DFT results

GGA-PBE predicts that HfZrO4 (P-4m2) (+2% biaxial strain in the (001) plane) has a volume per atom of 12 Å³/atom. GGA-PBE gives AgCuAl₂S₄ (I-4) (with the lattice vectors of AgCuGa₂S₄) a mean nearest-neighbour (NN) spacing of 2.335 Å and an average of the 4 shortest interatomic distances from the Al site of 2.296 Å. GGA-PBEsol gives CaMg₂Sb₂ (P-3m1) a volume per atom of 28 Å³/atom. As measured, it has a volume of 28.51 Å³/atom (diffraction). GGA-PBEsol gives In₂GaAl₃N₆ (Cm) (-1.2% axial strain in the [100] direction) a volume per atom of 12 Å³/atom. r2SCAN meta-GGA gives HfNb2TiO8 (Pm) (+1.2% uniaxial strain along [100]) a volume per atom of 12 Å³/atom. GGA-PBEsol predicts that LaLuAl2O6 (I-42m) (+3% biaxial strain in the (001) plane) has a CBM effective mass of 0.78 m_e. GGA-PBE gives zinc-blende GaSb (F-43m) a B0 of 45 GPa. Measurements on it find a bulk modulus of 57 GPa. GGA-PBE predicts that HoCo₄B (P6/mmm) has a heat of formation of -0.3 eV/atom. r²SCAN+SOC predicts that an isolated sheet of NbWS₂Se₂ (biaxially strained in plane by -0.75%) (remark: doubtful) has a work function Φ of 5.5 eV. DFT-LDA gives Ca₂TaSnO₆ (P4/mmm) a calculated band gap of 0.0 eV. LAK gives potassium peroxide (KO) (P-62m) a volume per atom of 18 Å³/atom. As measured, KO (Cmce) has a volume of 19.10 Å³/atom (diffraction). PBE+D3(BJ) predicts that ordered In₀.₅Ga₀.₅S (P-6m2) ((0001) biaxial strain, ε∥ = +4.5%, ε⊥ = 0) has a calculated min. direct gap of 0.414 eV.